compound; symmetry; system; experimental value; method; remark; result
orthorhombic Ta3VO10; #38; shear strain of +1.5% between the [001] and [100] directions; -; DFT-PBE; -; "elastic strain energy -0.803 meV per atom; τ_shear -0.264 GPa"
tetragonal Pt5Rh3; #139; -; -; DFT-PBEsol; -; density of states within about 0.2 eV of the Fermi energy 1.746 states/eV per atom
B2 AlCo; Pm-3m; -; Young's modulus 300 GPa; PET-OMat-S (machine-learned potential); -; "Voigt–Reuss–Hill shear modulus 101.8 GPa; Young's modulus (Voigt–Reuss–Hill average) 256.1 GPa; elastic stiffness coefficient c11 260.2 GPa; elastic stiffness coefficient c12 133.9 GPa; elastic stiffness coefficient c44 140.2 GPa; νH 0.258"
CuBiSbCl; R3m; at 1 GPa; -; DFT-PBE; -; calculated bandgap energy 0.6 eV
monoclinic ZrTi3Mo4Si8; #5; -1.5% [100] uniaxial strain; -; DFT-PBEsol; -; "longest Mo–neighbour distance in the first coordination sphere 2.982 Å; mean lateral strain ε_lat 0.580 %"
γ-indium(III) sulfide; -; -; In2S3 (tetragonal defect spinel, I41/amd): highest zone-centre phonon 367 cm⁻¹ (Raman scattering); PBE+D3(BJ); without LO-TO splitting; top zone-centre optical mode 291 cm⁻¹
orthorhombic Ta2O5 (tantala); #65; +2% [010] uniaxial strain; unstrained Ta2O5 (phase not stated): band gap 3.9 eV; DFT-PBEsol; -; calculated bandgap energy 2.1 eV
trigonal RbAgGeF6; #156; +0.8% [0001] uniaxial strain; -; DFT (LDA); doubtful: it relaxed to a cell whose proportions differ from the given one's by over 8%; mean atomic volume 13 Å³ per atom
orthorhombic AuAg3In3Ga; #38; under biaxial strain of -3% in the (010) plane; -; rSCAN; -; density of states within about 0.2 eV of the Fermi energy 0.334 states/eV per atom
rhombohedral ordered MgS0.5Se0.5; #166; -; -; DFT-PBEsol; -; calculated bandgap energy 1.9 eV
ScAuCdAl; F-43m; -; -; PBEsol+SOC; -; calculated bandgap energy 0.0 eV
monoclinic Ni2Cu13Sb12; #5; -; -; DFT-PBE; -; largest local spin magnetic moment μ_spin 0.000 μB